[DFT-LDA] AgAu3Zr2 (P4mm, tetragonal): average DOS within approximately ±0.2 eV of the Fermi level = 0.540 states/eV per atom
[AM05] AgHf2 (I4/mmm, tetragonal): average DOS within approximately ±0.2 eV of the Fermi level = 0.417 states/eV per atom, average electron speed at the Fermi level = 4.693 10⁵ m/s
[HSE06 hybrid DFT] ScIrSi3 (I4mm), on the lattice of YIrSi3: average DOS within approximately ±0.2 eV of the Fermi level = 0.209 states/eV per atom
[optB88-vdW] Co8W (I4/mmm, tetragonal): average DOS within approximately ±0.2 eV of the Fermi level = 1.298 states/eV per atom, spin polarisation of the electronic states near the Fermi level = -49.98 %, largest atomic spin magnetic moment = 1.197 Bohr magnetons
[HSE06 hybrid DFT] CrO (P42/mmc) (remark: not the ground state): average DOS within approximately ±0.2 eV of the Fermi level = 0.054 states/eV per atom, spin polarisation of the electronic states near the Fermi level = 73.09 %, largest atomic spin magnetic moment = 3.252 Bohr magnetons
[WC] RhTa (P4/mmm, tetragonal), constrained to the TaPt lattice: average DOS within approximately ±0.2 eV of the Fermi level = 0.858 states/eV per atom, average electron speed at the Fermi level = 6.071 10⁵ m/s
[r2SCAN+SOC] Y3PBi2 (P-3m1, trigonal): average DOS within approximately ±0.2 eV of the Fermi level = 0.197 states/eV per atom
[HISS+SOC] RhRu3 (P63/mmc, hexagonal): average DOS within approximately ±0.2 eV of the Fermi level = 0.682 states/eV per atom
[optPBE-vdW] Ru4NbMoTi2 (P4/mmm, tetragonal): average DOS within approximately ±0.2 eV of the Fermi level = 1.140 states/eV per atom
[HSE12s] VTaGe4 (C2/m), at 20 GPa: average DOS within approximately ±0.2 eV of the Fermi level = 0.255 states/eV per atom
[SOGGA] Zn3Cu2La (P6/mmm, hexagonal): average DOS within approximately ±0.2 eV of the Fermi level = 0.476 states/eV per atom
[GGA-PBEsol] kagome FeGe, (10-10) plane strained biaxially by -1.5%: average DOS within approximately ±0.2 eV of the Fermi level = 0.827 states/eV per atom, spin polarisation of the electronic states near the Fermi level = -61.64 %, largest atomic spin magnetic moment = 1.337 Bohr magnetons, E(ε) − E(0) = 5.493 meV atom⁻¹, average in-plane stress (tensile positive) = -4.033 GPa; vs lab value: unstrained FeGe (P6/mmm): ordered moment 1.7 μB (for Fe, roughly)